AgMg$_{2}$AlS$_{4}$(101) (I$\bar{4}$2m) / r²SCAN+rVV10 (remark: may be polar) / surface formation energy 1.0 J m⁻²
ErVO4 (I41/amd) / HSE06 / formation energy per atom -3.2 eV/atom
chalcopyrite MgSnAs$_{2}$ (I$\bar{4}$2d) / Slack's formula on r²SCAN's elastic constants / lattice thermal conductivity at 300 K from the Slack model 3.3 W/m-K
ζ-Fe2N-type ditungsten carbide / the bands' velocities (r²SCAN, with PBEsol's spin-orbit correction) / plasma frequency (r2SCAN, with any SOC correction) 4.33 eV
CaZnTeS(0001) (P3m1) / r2SCAN (remark: may be polar) / surface formation energy 0.5 J m⁻²
τ-Co$_{23}$B$_{6}$ / r2SCAN / maximum magnetic moment on an individual atom 2.23 μ_B / μ_0M_s 1.44 T / abs(P(E$_{F}$)) 54 % / energy gain of the FM state over the most stable alternative spin configuration 23 meV per magnetic atom
CdBeSe$_{2}$ (Pna2$_{1}$) / full matrix elements in PBEsol, on HSE06's bands / μ$_{n}$ computed using full matrix elements 410 cm² V⁻¹ s⁻¹
ZnAlSbTe (Pca21) / PBEsol / calculated E$_{g}$ (direct) 1.23 eV
Pt3Bi2S2 (I213) / PBEsol / volume 21 Å3/atom [expt.: volume = 21.25 Å³/atom (diffraction)]
NiFeNbO$_{4}$F$_{2}$ (Pm) / r²SCAN+U / formation energy per atom -2.4 eV/atom
CdI2-type zirconium ditelluride / r²SCAN+rVV10 / bandwidth of hyperbolic dispersion 0.01 eV / C* value in CIELAB colour space 20 / CIELAB lightness 66.4 / red–green coordinate a* 12 / b* 16 / minimum plasma energy over polarizations 1.10 eV
SbTe$_{2}$ (P$\bar{3}$m1) / r²SCAN+D4 / formation energy per atom 0.0 eV/atom
CaLaGe$_{2}$ (Amm2) / r2SCAN / formation energy per atom -0.8 eV/atom
SmAgAs$_{2}$(401) (Pnma) / r2SCAN / surface formation energy 1.0 J m⁻²
MgGa$_{2}$SiN$_{4}$ (Pmn2$_{1}$), temperature: 300, grain: 20 / r2SCAN / c-axis phonon thermal conductivity κ$_{ph}$ at T = 300 K (Boltzmann transport equation, r²SCAN meta-GGA) 77.87 W/m-K
antimony trisulfide (Pnma) / Boltzmann equation in r²SCAN+rVV10 / r2SCAN BTE coherent share of κ$_{lat}$ at 300 K 20.00 % / ratio of maximum to minimum directional lattice thermal conductivity at 300 K from the Boltzmann transport equation with the r2SCAN functional 4.63 / r2SCAN BTE phonon thermal conductivity κ$_{ph}$ in the direction of poorest heat conduction at 300 K 0.57 W/m-K / r2SCAN Boltzmann-equation mean phonon linewidth relative to frequency at 300 K 6.00 % / directionally averaged lattice thermal conductivity κ$_{L}$ at 300 K from the r2SCAN phonon BTE 1.37 W/m-K [expt.: thermal conductivity = 1.3 W/(m K) (300 K)]
cadmium cyanamide (R$\bar{3}$m) / Boltzmann equation in r²SCAN / r2SCAN BTE coherent share of κ$_{lat}$ at 300 K 7.72 % / ratio of maximum to minimum directional lattice thermal conductivity at 300 K from the Boltzmann transport equation with the r2SCAN functional 1.65 / r2SCAN BTE phonon thermal conductivity κ$_{ph}$ in the direction of poorest heat conduction at 300 K 5.65 W/m-K / r2SCAN Boltzmann-equation mean phonon linewidth relative to frequency at 300 K 4.57 % / mean phonon thermal conductivity at 300 K calculated with the r2SCAN functional 6.87 W/m-K
GaAlAsP (R3m) / r2SCAN / electronic contribution to the dielectric constant from r2SCAN 9.02
monoclinic As2Se3 (P21/c) / r²SCAN+rVV10 / volume 26 Å3/atom [expt.: volume = 25.93 Å³/atom (diffraction)]
ferberite (iron tungstate) (P2/c) / Meep, on r²SCAN+U with the gap of HSE06 / wire-grid polarisation extinction ratio for 365 nm light 2.0 dB / wire-grid transmission for the passed polarisation at 365 nm 93 %
SrAgTeF (P4/nmm) / r²SCAN+rVV10 / density 6.38 g cm⁻³ / energy relative to competing phases -25 meV atom⁻¹ / atomisation energy per atom 4.30 eV/atom
BaAuO2 (C2/m) / r2SCAN / magnetic moment 0.0 μB per atom
In3AlAs4 (P-43m) / r²SCAN+rVV10 / volume 27 Å3/atom
ordered CuIn$_{0.5}$Ga$_{0.5}$S$_{2}$ (I$\bar{4}$2m), temperature: 300, mass of: Cu, mass: 107.9 / Boltzmann equation in r²SCAN, with Cu's mass set to 107.9 / r2SCAN Boltzmann-transport lattice thermal conductivity κ$_{lat}$ at 300 K, averaged over x, y and z, with the mass of one element artificially changed 5.55 W/m-K / phonon thermal conductivity κ$_{ph}$ in the highest-κ direction at 300 K, from the Boltzmann equation with r2SCAN and a modified mass for one element 6.00 W/m-K / r2SCAN BTE phonon thermal conductivity κ$_{ph}$ in the direction of poorest heat conduction at 300 K, with one element assigned a different mass 4.65 W/m-K / ratio of maximum to minimum directional lattice thermal conductivity at 300 K from the Boltzmann transport equation with r2SCAN and an altered atomic mass for one element 1.29 / mean phonon thermal conductivity of the isotopically pure crystal at 300 K from the Boltzmann transport equation in r2SCAN, with the mass of one element altered 5.60 W/m-K / average phonon linewidth-to-frequency ratio at 300 K from the r2SCAN Boltzmann transport equation with the mass of one element modified 1.84 %
Ti$_{5}$Al$_{2}$Sn (Fmmm) / r2SCAN (remark: the magnetic order is undecided) / maximum magnetic moment on an individual atom 0.77 μ_B / μ_0M_s 0.00 T / abs(P(E$_{F}$)) 0.00 % / energy gain of the FM state over the most stable alternative spin configuration -10 meV per magnetic atom
LiBi4Nb3O14 (C2/c) / r2SCAN / electronic contribution to the dielectric constant from r2SCAN 5.82
ScMn$_{2}$Pd$_{9}$(001) (P4/mmm) / r2SCAN / surface formation energy 1.6 J m⁻²
RbSbTeO$_{6}$ (Imma) / r2SCAN / formation energy per atom -1.5 eV/atom
AgZn2InS4 (I-4) / r²SCAN+rVV10 / compression modulus 73 GPa
Mg4CdSe5 (P3m1), (11-21) surface / r2SCAN (remark: may be polar) / surface formation energy 0.5 J m⁻²
MnCoB$_{2}$ (Pmc2$_{1}$) / r²SCAN+DMFT at 600 K with a fixed double counting / relative change in ρ at one-tenth of the assumed scattering rate 36 % / electronic thermal conductivity κ$_{e}$ in the paramagnetic state at 600 K from DMFT 11.5 W/m-K
Y4C5 (Pbam) / r2SCAN / magnetic moment 0.0 μB per atom